Calculated properties

[HSE06 hybrid DFT] Sn3Si8Ge (P31m): calculated E_gap = 0.4 eV
[SevenNet-0 (machine-learned potential)] InGa4Sb5 (Cm, no. 8), neutral hydrogen interstitial, vs. pure elements, 30 atoms/cell: formation energy E_f = 0.6 eV
[DFT-LDA] Si3CGe2 (I-4m2, no. 119), neutral germanium-on-silicon antisite defect (next to 2 C), 30-atom simulation cell: density of states within about 0.4 eV of the Fermi energy = 0.134 states/eV per atom
[DFT (PBEsol)] Ni4Mn3Al (Im-3m, no. 229), neutral manganese-on-nickel antisite defect, vs. pure elements, 32 atoms/cell (remark: doubtful): formation energy E_f = 0.5 eV
[SevenNet-l3i5 (machine-learned potential)] NiFe(110) (P4/mmm, no. 123), slab thickness = 3.4 Å: surface energy σ = 1.6 J/m2
[DFT (PBEsol)] KNaI2 (R-3m, no. 166), bromine-for-iodine substitution, on 1 of 14 sublattice sites: cell parameter a = 4.697 angstrom, length of lattice vector c = 23.31 angstrom, average of the 6 shortest interatomic distances from the doping site = 3.218 angstrom, relative change in volume per atom = -1.415 %
[DFT-LDA] Ag2InSn (P4/mmm), neutral Sn vacancy, 32-atom cell: density of states within about 0.4 eV of the Fermi energy = 0.339 states/eV per atom
[DFT (PBE)] ZrWC(11-20) (P3m1, no. 156), slab thickness = 6.2 Å: density of states within about 0.2 eV of the Fermi energy = 0.613 states/eV per atom
[r2SCAN meta-GGA] Li2AuGa (F-43m), Cd substituting for Ga, 1 in 8: cell parameter a = 6.199 angstrom, average of the 8 shortest interatomic distances from the doping site = 2.786 angstrom, relative change in volume per atom = 1.802 %
[DFT (PBE)] MgZn2O3 (Cm), La substituting for Mg, 1 in 6: calculated widest DOS gap near the Fermi level EF = 1.691 eV, calculated occupied-unoccupied gap = 0.000 eV [experiment: MgZn2O3 (alloy, P63mc): band gap = 3.99 eV (film, optical transmission)]
[DFT (PBEsol)] WCoSi(100) (Pnma, no. 62), slab thickness = 12.0 Å: mean nearest-neighbour distance = 2.333 angstrom, film thickness measured between the outermost atomic centers = 11.71 angstrom, minimum distance between any two atoms = 2.208 angstrom
[rVV10] MnNiCl2Br2 (C2/m, no. 12), 2D sheet, 2-layer: ionization potential = 5.9 eV
[HSE06 hybrid DFT] C (R-3m), sheet, 3 layers (remark: doubtful): E_vac − EF = 4.3 eV [experiment: C (graphene monolayer, P63/mmc): work function = 4.63 eV (monolayer, ultraviolet photoelectron spectroscopy)]
[DFT-LDA] Al2TeSe (P3m1, no. 156), iodine-for-tellurium substitution (site 1 of 2), on 1 of 8 sublattice sites (remark: doubtful: the moment doesn't fit the electron count, so bands are partly filled on this k-mesh): total spin magnetic moment of the cell = 0.778 μB, highest spin moment of any atom = 0.035 μB
[DFT (PBEsol)] GaAl3Sb4 (Pm, no. 6): incompressibility = 53 GPa
[PET-OMat-S (machine-learned potential)] PdNiAg2 (Pmmm, no. 47) (remark: without LO-TO splitting): highest Γ-point phonon frequency = 200 cm-1